Calculated properties

Zn substituting for Mg in MgSc2Ni (P4/mmm) (1 in 8) was studied in SevenNet-0 (machine-learned potential), where its substitution energy equals -0.35 eV.
A neutral In antisite on the As site (next to 4 Ga) in ordered In0.5Ga0.5As (No. 25) (24-atom supercell, referenced to the pure elements) was studied in DFT-r2SCAN, where its defect formation enthalpy ΔH_f equals 2.32 eV.
Rh2O3(II)-type Fe2O3 (Pbcn) was studied in rigid-ion Morse (force field), where its V/N equals 9.2 Å³/atom. As measured, Fe2O3 (R-3c) has a volume of 10.09 Å³/atom (diffraction).
Si-site Cr in Mg2SiO4 (No. 36) (1/6 substitution) was studied in DFT-r2SCAN, where its cell spin magnetic moment equals 2 μB.
Within SCAN+rVV10, HgCu2SiS3Te (No. 8) is found to have a calculated width of the largest electronic gap close to E_F of 0.411 eV and a calculated gap between the highest occupied and lowest unoccupied levels of 0.411 eV.
TiTe5 (No. 63) was studied in rVV10, where its lowest ω_opt(Γ) (< 0 if imaginary) equals 19.21 1/cm.
Within DFT-PBEsol, TiInAgS3 (No. 63) is found to have a bulk modulus B_0 of 61 GPa.
Within DFT-PBEsol, Cr9Mo4 (No. 166) is found to have a V/N of 12.6 Å³/atom.
Within HSE12, the (11-20) surface of In3AlN3P (P3m1) (3.5 Å film) is found to have a calculated VBM–CBM gap of 2.81 eV.
Within vdW-DF, La3NOS2(110) (No. 12) (7.8 Å slab) is found to have a conduction band minimum below the vacuum level of 1.56 eV.
AlGa2Pd4Ca(10-10) (No. 166) (5.0 Å slab) was studied in DFT-r2SCAN (remark: doubtful), where its density of states within about 0.2 eV of the Fermi energy equals 0.370 states/eV per atom.
Within BEEF-vdW, ordered Sn0.5Si0.5 (No. 4) (remark: doubtful: it includes the strain energy of another functional's geometry) is found to have an E_f of 0.28 eV/atom.
Ti-site Y in B2 RuTi (No. 221) (1/16 substitution) was studied in r²SCAN+rVV10+SOC, where its density of states within about 0.4 eV of the Fermi energy equals 0.252 states/eV per atom.
Within WC, the (11-20) surface of ScAgSn (P-6m2) (11.7 Å film) is found to have a work function Φ of 4.27 eV.
Within AM05, Hg-site Au (site 5 of 5) in ordered HgSe0.2Te0.8 (No. 8) (1/15 substitution) (remark: doubtful: it includes the strain energy of another functional's geometry) is found to have a substitution energy of 0.53 eV.
Si-site Al in CoZrSi (No. 62) (1/8 substitution) was studied in DFT-HSE06, where its density of states within about 0.4 eV of the Fermi energy equals 0.448 states/eV per atom.
Within r²SCAN+rVV10, a nanosheet of HPbOI (No. 12) (1L) is found to have a conduction band minimum below the vacuum level of 2.93 eV.
V2NiO6 (No. 38) was studied in mBEEF, where its net spin moment equals 0.22 μ_B/atom.
Within TM, the (11-20) surface of AuIn2SnBi (P3m1) (4.5 Å film) (remark: doubtful: it includes the strain energy of another functional's geometry) is found to have a surface formation energy of 0.51 J m-2.
Within DFT-PBEsol, a neutral Ba vacancy in Ba2PdZn3Ga4 (P-4m2) (30-atom cell, from the pure elements) is found to have a defect formation enthalpy ΔH_f of 3.25 eV.
Within r²SCAN-L, the neutral Au vacancy in Cu2AuMg (No. 123) (32-atom supercell, referenced to the pure elements) (remark: doubtful: it includes the strain energy of another functional's geometry) is found to have a defect formation enthalpy ΔH_f of 1.31 eV.
Within rev-vdW-DF2, the neutral Ta vacancy in TaSe2H (No. 160) (supercell of 28 atoms) (remark: doubtful) is found to have a cell spin magnetic moment of 0.017 μB and a maximum local spin moment of 0.003 μB.
Neutral interstitial In in InZnBa (No. 12) (supercell of 24 atoms) was studied in r²SCAN+SOC, where its density of states within about 0.4 eV of the Fermi energy equals 0.503 states/eV per atom.
Within DFT-PBEsol, Ti5Sb3(101) (No. 140) (12.0 Å slab) is found to have a surface formation energy of 1.10 J m-2.
O substituting for S (site 1 of 2) in Sc6Ge2PS3 (P-1) (1 in 9) was studied in DFT (LDA), where its density of states within about 0.4 eV of the Fermi energy equals 0.289 states/eV per atom.
Within MGGAC, Cl-site S (site 2 of 2) in NiCl2 (No. 186) (1/16 substitution) is found to have a cell spin magnetic moment of 14.99 μB and a maximum local spin moment of 1.638 μB.
Within PET-OMat-S (machine-learned potential), NiRh2Ru7 (No. 156) is found to have a bulk modulus B_0 of 271 GPa.
The neutral Sn vacancy in a sheet of PtSn2S6 (supercell of 27 atoms) was studied in DFT-r2SCAN, where its conduction band minimum below the vacuum level equals 4.72 eV.
Within PET-OMat-S (machine-learned potential), Sn3Ge3Se4Te2 (No. 8) is found to have an E_f of -0.28 eV/atom.
Within DFT-r2SCAN, a neutral Au antisite on the Cu site in CuAu4 (No. 139) (supercell of 25 atoms) (remark: doubtful) is found to have a density of states within about 0.4 eV of the Fermi energy of 0.248 states/eV per atom.
TeBr4 (C2/c) was studied in HSE06+D3(BJ), where its calculated width of the largest electronic gap close to E_F equals 2.955 eV and its calculated gap between the highest occupied and lowest unoccupied levels equals 2.955 eV.
Within DFT-HSE06, TiNbGaC (P63mc) is found to have an elastic stiffness coefficient c33 of 298.2 GPa, an elastic stiffness coefficient c44 of 134.5 GPa and a Hill-averaged Poisson ratio of 0.220.